Task: estimate the PET-MAD-S 1.6 (machine-learned potential) result for ScTi2Si2 [P4/mbm].
Answer: shear modulus (Hill average) 89.49 GPa, Young's modulus (Hill average) 213.1 GPa, elastic constant C11 254.6 GPa, elastic constant C12 44.98 GPa, elastic constant C13 71.16 GPa and elastic constant C33 162.5 GPa

Task: estimate the LDA result for L12 NbRu3 [#221] (+2% uniaxial strain along [001], other dimensions held).
Answer: density of states within about 0.2 eV of the Fermi level 1.080 states/eV per atom, mean Fermi velocity 4.924 10⁵ m/s, energy relative to the unstrained cell 7.439 meV/atom and uniaxial stress, positive in tension 8.336 GPa

Task: estimate the HSE06 result for tin triphosphide (SnP3) [#25].
Answer: lowest optical phonon at the zone centre (negative if imaginary) -219.1 cm⁻¹

Task: estimate the PBEsol result for MgCd2HgSSe3 [#6].
Answer: bulk modulus 52 GPa

Task: estimate the r2SCAN result for Sc3Al2N5 [#12].
Answer: mean electron effective mass 0.36 electron masses

Task: estimate the HISS result for SrAg5 [#216] (at 1.5 GPa).
Answer: density of states within about 0.2 eV of the Fermi level 0.391 states/eV per atom

Task: estimate the r²SCAN+D3(BJ) result for RbLuTe2 [#166] (remark: doubtful: it includes the strain energy of another functional's geometry).
Answer: formation energy -1.58 eV per atom

Q: What does LDA+SOC give for SnCSi [Imm2]?
A: The density of states within about 0.2 eV of the Fermi level is 0.206 states/eV per atom.

Q: What does HSE06 give for PdNiGe [#129] (+0.5% uniaxial strain along [110])?
A: The calculated band gap is 0.00 eV.

Task: estimate the r2SCAN result for HfTaNi4Si4 [Cmmm] (at 15 GPa).
Answer: lowest optical phonon at the zone centre (negative if imaginary) 107.7 cm⁻¹

Q: What does HSE06 give for InCu2Sb [Pmmm]?
A: The calculated band gap is 0.00 eV.

Task: estimate the HSE06 result for Cd3Zn3S2Se4 [#156] (-1.6% uniaxial strain along [1-100]) (remark: without LO-TO splitting).
Answer: highest zone-center phonon frequency 320 cm⁻¹

Task: estimate the PET-OMAD-S+D3(BJ) (machine-learned potential) result for YHBr2 [P63/mmc].
Answer: volume 20.4 Å³ per atom

Task: estimate the HSEsol result for M-type lutetium tantalate.
Answer: calculated band gap 5.55 eV

Task: estimate the RS-DDH result for Fr2KYBr6 [Fm-3m].
Answer: calculated band gap 6.76 eV

Task: estimate the PBEsol result for chalcopyrite CuBSe2 [I-42d] (-4.5% uniaxial strain along [001]) (remark: without LO-TO splitting).
Answer: highest zone-center phonon frequency 599 cm⁻¹

Q: What does PBEsol give for NaN3 [R-3m]?
A: The mean electron effective mass is 1.48 electron masses.

Q: What does PBEsol give for Co6Zn3SnPb2 [Immm]?
A: The density of states within about 0.4 eV of the Fermi level is 0.736 states/eV per atom, the spin polarisation near the Fermi level is 3.06 %, the shear modulus (Hill average) is 33.56 GPa, the Young's modulus (Hill average) is 94.11 GPa, the highest zone-centre vibration of the computed cell is 234.7 cm⁻¹ and the largest spin moment on one atom is 0.323 μB.

Q: What does HSE06 give for VCr2 [C2/m]?
A: The formation energy is 0.59 eV per atom.

Task: estimate the B3LYP result for Si3GeSn2 [#119] (+1% biaxial strain in the (001) plane).
Answer: calculated smallest direct gap 1.065 eV

Q: What does SevenNet-l3i5 (machine-learned potential) give for CaAuBi [#186]?
A: The lowest optical phonon at the zone centre (negative if imaginary) is 35.96 cm⁻¹.

Task: estimate the r2SCAN result for WMoSiGe3 [Cm] (+0.5% uniaxial strain along [100]).
Answer: density of states within about 0.2 eV of the Fermi level 0.145 states/eV per atom, energy relative to the unstrained cell 0.461 meV/atom and uniaxial stress, positive in tension 1.948 GPa

Experiment gives unstrained Se (P3121) a thermal conductivity of 4.52 W/(m K) (along c, 300 K, compiled reference value). Experiment gives unstrained Se (gray, P3121) a thermal conductivity of 1.31 W/(m K) (in the basal plane, 300 K). Experiment gives unstrained Se (hexagonal, P3121) a thermal conductivity of 2.04 W/(m K) (298 K).
Task: estimate the rev-vdW-DF2 result for selenium (Se) [#152] (+0.75% shear strain between [11-20] and [0001]) (remark: doubtful: the differences between the cells may be largely numerical noise or rounding).
Answer: mean lattice thermal conductivity at 300 K 2.767 W/(m K), lattice thermal conductivity across the c axis at 300 K 1.697 W/(m K), lattice thermal conductivity along the c axis at 300 K 4.907 W/(m K) and mean lattice thermal conductivity at 300 K with a single isotope of each element 2.820 W/(m K)

Q: What does HSE06 give for two-layer pseudowollastonite (CaSiO3) [C2/c] (-1.2% uniaxial strain along [001])?
A: The calculated band gap is 6.58 eV.

Task: estimate the PBEsol+SOC result for Pt5Ag3 [Cmmm].
Answer: calculated band gap 0.00 eV

Q: What does MACE-MPA-0 (machine-learned potential) give for CaNiCuSi2 [#119]?
A: The formation energy is -0.51 eV per atom.

Task: estimate the LDA result for O [P42/mnm] (at 3 GPa).
Answer: calculated band gap 0.00 eV

Q: What does HSE06 give for ScAlN2 [#123] (-1.2% biaxial strain in the (001) plane)?
A: The lattice constant a is 3.007 Å, the lattice constant c is 4.349 Å, the density is 4.221 g/cm³, the mean distance to the nearest neighbour is 2.126 Å, the shortest distance from Sc to its first shell of neighbours is 2.126 Å and the longest distance from Sc to its first shell of neighbours is 2.174 Å.

Q: What does r²SCAN+rVV10 give for BiScSeTe2 [#166]?
A: The formation energy is -0.93 eV per atom.

In the lab, CaO (Fm-3m) shows a volume of 13.92 Å³/atom (300 K, diffraction).
Q: What does CAM-B3LYP give for rock-salt quicklime?
A: The volume is 13.9 Å³ per atom.

Q: What does HSE06 give for HfZr2Au [#123]?
A: The formation energy is -0.31 eV per atom.

Q: What does vdW-DF-cx give for HfSnS4 [#164] (+1.5% biaxial strain in the (0001) plane)?
A: The volume is 22.5 Å³ per atom.